Calculations on B-Ta2O5 (space group C2/c) with MACE-MPA-0 (machine-learned potential) yield a formation energy per atom of -3.02 eV/atom. Experiment gives Ta2O5 (phase not stated) a formation enthalpy of -2100 kJ/mol, or -3.1 eV/atom (298 K).
With DFT-LDA, we obtain for 21R-SiC (space group R3m) (remark: doubtful: it includes the strain energy of another functional's geometry) a formation energy per atom of -0.25 eV/atom. Experimentally, SiC (cubic, beta, F-43m) has a formation enthalpy of -65.3 kJ/mol (298.15 K).
Calculations on NaMn3Fe4O12 (space group Im-3) with PBE+U yield a formation energy per atom of -1.72 eV/atom.
Calculations on hexagonal TaNb₄C₅ (space group P-6m2) with PET-OMat-S (machine-learned potential) yield a formation energy per atom of -0.16 eV/atom.
Calculations on BeZnS2 (space group P-6m2) with GGA-PBE (remark: doubtful: it includes the strain energy of another functional's geometry) yield a formation energy per atom of -0.63 eV/atom.
Calculations on orthorhombic Hf₂CAl (space group Imm2) with r²SCAN yield a formation energy per atom of -0.33 eV/atom.
Calculations on tetragonal CuAuSb (space group P4/nmm) with r²SCAN (remark: doubtful: it includes the strain energy of another functional's geometry) yield a formation energy per atom of 0.16 eV/atom.
Calculations on tetragonal Au₂BrF (space group I4₁md) with optB88-vdW (remark: doubtful: it includes the strain energy of another functional's geometry) yield a formation energy per atom of -0.45 eV/atom.
With GGA-PBEsol, we obtain for C15 yttrium dialuminide a formation energy per atom of -0.55 eV/atom. Experimentally, YAl2 (Fd-3m) has a formation enthalpy of -160.4 kJ/mol, or -0.5542 eV/atom (Calvet calorimetry).
With r²SCAN, we obtain for orthorhombic Ba₃Ti₂PbO₉ (space group Amm2) (remark: doubtful: it includes the strain energy of another functional's geometry) a formation energy per atom of -2.86 eV/atom.
Calculations on L21 ZrCu₂Al with GGA-PBE yield a formation energy per atom of -0.37 eV/atom.
Calculations on a sheet of TiSn2S6 with LAK (remark: doubtful: it includes the strain energy of another functional's geometry) yield a formation energy per atom of -0.77 eV/atom.
With DFT-LDA, we obtain for trigonal Pb₂TiNbSe₆ (space group P-3m1) a formation energy per atom of -0.60 eV/atom.
With PBE+U, we obtain for CaGd2O4 (space group Fd-3m) a formation energy per atom of -3.66 eV/atom.
With GGA-PBE, we obtain for Mg4SSeTe2 (space group Pm) a formation energy per atom of -1.06 eV/atom.
Calculations on trigonal NbSiC₂ (space group P3m1) with GGA-PBE (remark: doubtful: it includes the strain energy of another functional's geometry) yield a formation energy per atom of 0.01 eV/atom.
Calculations on monoclinic TiSnS₄ (space group P2/m) with PET-OMAD-S (machine-learned potential) (remark: doubtful: it includes the strain energy of another functional's geometry) yield a formation energy per atom of -0.83 eV/atom.
With WC, we obtain for rhombohedral TiInO₃ (space group R3c) (remark: doubtful: it includes the strain energy of another functional's geometry) a formation energy per atom of -2.21 eV/atom.
Calculations on IrRu2Co (space group P-6m2) with GGA-PBE (remark: doubtful: it includes the strain energy of another functional's geometry) yield a formation energy per atom of 0.09 eV/atom.
Calculations on a sheet of Mo2S2SeTe with GGA-PBE yield a formation energy per atom of -0.65 eV/atom.
Calculations on trigonal In₂GaSb₂As (space group P3m1) with PBE+D3(BJ) yield a formation energy per atom of -0.07 eV/atom.
With DFT-LDA, we obtain for trigonal Bi₄SeS (space group P-3m1) (remark: doubtful: it includes the strain energy of another functional's geometry) a formation energy per atom of -0.17 eV/atom.
Calculations on trigonal Sn₂Mo₂S₇Se (space group P3m1) with DFT-LDA (remark: doubtful: it includes the strain energy of another functional's geometry) yield a formation energy per atom of -0.52 eV/atom.
Calculations on monoclinic InAl₃Se₆ (space group Cm) with DFT-LDA (remark: doubtful: it includes the strain energy of another functional's geometry) yield a formation energy per atom of -0.75 eV/atom.
Calculations on tetragonal GdCo₄B₄ (space group P4₂/nmc) with PBE+U yield a formation energy per atom of -0.47 eV/atom.
Calculations on hexagonal In₂GaAlO₆ (space group P-6m2) with PBE+D3(BJ) yield a formation energy per atom of -2.07 eV/atom.
With GGA-PBEsol, we obtain for CuZr (space group Cm) a formation energy per atom of -0.14 eV/atom.
Calculations on orthorhombic Sr₂ZrGeO₆ (space group Amm2) with GGA-PBEsol yield a formation energy per atom of -2.82 eV/atom.
With DFT-LDA, we obtain for monoclinic Y₂Sc₃InSb₆ (space group Cm) (remark: doubtful: it includes the strain energy of another functional's geometry) a formation energy per atom of -0.81 eV/atom.
Calculations on cubic InScO₃ (space group Pm-3m) with revTPSS yield a formation energy per atom of -1.80 eV/atom.
With PET-OMat-S (machine-learned potential), we obtain for ZnGeS3 (space group R3m) (remark: doubtful: it includes the strain energy of another functional's geometry) a formation energy per atom of -0.24 eV/atom.
With GGA-PBEsol, we obtain for monoclinic PtNi₃Ge₂Si₂ (space group Pm) a formation energy per atom of -0.51 eV/atom.